Within PBEsol, Al5AsSb4 (I-4) (at 0.5 GPa) (remark: without LO-TO splitting) is found to have a highest-frequency Γ mode without LO–TO splitting of 331 cm-1.
Ti6Nb2VZn3 (Cmmm) (+2.4% biaxial strain in the (001) plane, other dimensions held) was studied in r²SCAN (remark: without LO-TO splitting), where its highest-frequency Γ mode without LO–TO splitting equals 244 cm-1.
Within PBEsol, In2Ga2PSb3 (P3m1) (-0.8% uniaxial strain along [0001]) (remark: without LO-TO splitting) is found to have a highest-frequency Γ mode without LO–TO splitting of 305 cm-1.
Experiment gives unstrained PdSe2 (orthorhombic puckered pentagonal layered, Pbca) a highest zone-centre phonon of 271.5 cm⁻¹ (300 K, Raman). 1T-PdSe2 (P-3m1) (+1% uniaxial strain along [0001]) was studied in rev-vdW-DF2 (remark: without LO-TO splitting), where its highest-frequency Γ mode without LO–TO splitting equals 221 cm-1.
Within HISS, orthorhombic Be4ZrTi intermetallic (Immm) (remark: without LO-TO splitting) is found to have a highest-frequency Γ mode without LO–TO splitting of 639 cm-1.
Within HSE06, tetragonal Cs2PbCl2At2 (I4/mmm) (under 1.5 GPa) (remark: without LO-TO splitting) is found to have a highest-frequency Γ mode without LO–TO splitting of 149 cm-1.
Within PBEsol, rhombohedral Hf2V3Pt intermetallic (R-3m) (+1.5% strain applied along the [0001] axis) (remark: without LO-TO splitting) is found to have a highest-frequency Γ mode without LO–TO splitting of 326 cm-1.
Within PBEsol, tetragonal Rh3Cu2In intermetallic (P4/mmm) (remark: without LO-TO splitting) is found to have a highest-frequency Γ mode without LO–TO splitting of 240 cm-1.
orthorhombic CoPtGeSi (Pmc21) was studied in PBEsol (remark: without LO-TO splitting), where its highest-frequency Γ mode without LO–TO splitting equals 418 cm-1.
rhombohedral Ti3Mo2Si2C7 (R3m) (-2.25% biaxial strain in (0001), no Poisson relaxation) was studied in SevenNet-0 (machine-learned potential) (remark: without LO-TO splitting), where its highest-frequency Γ mode without LO–TO splitting equals 839 cm-1.
Within PBEsol, monoclinic Ag2CO3 (P21/m) (applied [001]–[010] shear of +0.75%) (remark: without LO-TO splitting) is found to have a highest-frequency Γ mode without LO–TO splitting of 1496 cm-1.
In the lab, SiS2 (bulk chain structure of edge-sharing tetrahedra, Ibam) at ambient pressure shows a highest zone-centre phonon of 630 cm⁻¹ (Raman). HP1-SiS2 (P21/c) (at 8 GPa) was studied in HSE06+D3 (remark: without LO-TO splitting), where its highest-frequency Γ mode without LO–TO splitting equals 635 cm-1.
Within PBEsol, Lu2InGaN4 (Amm2) (remark: without LO-TO splitting) is found to have a highest-frequency Γ mode without LO–TO splitting of 606 cm-1.
Within PBEsol, rhombohedral ScY2P (scandium yttrium phosphide) (R-3m) (remark: without LO-TO splitting) is found to have a highest-frequency Γ mode without LO–TO splitting of 312 cm-1.
LaCu5 (F-43m) was studied in optB86b-vdW (remark: without LO-TO splitting), where its highest-frequency Γ mode without LO–TO splitting equals 265 cm-1.
Within r²SCAN, AgZn2 (P-3m1) (remark: without LO-TO splitting) is found to have a highest-frequency Γ mode without LO–TO splitting of 185 cm-1.